DFT results

We ran rVV10 on gamma-InSe (space group R3m) (+1% equibiaxial strain in (0001)) and found that its V/N is 31 Å³ per atom.
When tetragonal BaSrHf2O6 (space group P4/mmm) (P4/mmm atomic arrangement with 67% mixed pairs) is calculated with PET-OMat-S (machine-learned potential), the V/N is 14 Å³ per atom.
When beta-SrSi2 (space group I41/amd) (-1.2% uniaxial strain along [001]) is calculated with CHGNet 0.3.0 (machine-learned potential), the V/N is 23 Å³ per atom. Measurements on unstrained SrSi2 (I41/amd) find a volume of 22.63 Å³/atom (diffraction).
We ran DFT-PBE on GeSiO4 (space group Cmmm) (-2% uniaxial strain along [100]) and found that its V/N is 9 Å³ per atom.
When trigonal InGaAlP3 (space group P3m1) is calculated with DFT-PBE, the V/N is 23 Å³ per atom.
We ran GFN1-xTB (tight binding) on In2Ga2AlN5 (space group R3m) and found that its V/N is 12 Å³ per atom.
When trigonal LaIn2N3 (space group P-3m1) is calculated with r2SCAN+rVV10+SOC, the V/N is 14 Å³ per atom.
We ran DFT-r2SCAN on Si3C2Sn (space group P3m1) (+2.4% biaxial strain in the (0001) plane) and found that its V/N is 16 Å³ per atom.
We ran DFT (LDA) on monoclinic MnCoSb2As2 (space group Pm) (under 12 GPa) and found that its V/N is 16 Å³ per atom.
We ran EAM (force field) on CoPt (space group P63/mmc) and found that its V/N is 13 Å³ per atom. Measurements on CoPt (P4/mmm) find a volume of 13.34 Å³/atom (diffraction).
We ran PET-OMat-S (machine-learned potential) on monoclinic Ru2Rh (space group C2/c) (uniaxial [001] strain of +2.4%) and found that its V/N is 14 Å³ per atom.
We ran DFT-PBEsol on tetragonal PbZrO3 (space group P4mm) and found that its V/N is 14 Å³ per atom. Experiment gives PbZrO3 (Pbam) a volume of 14.27 Å³/atom (100 K, diffraction).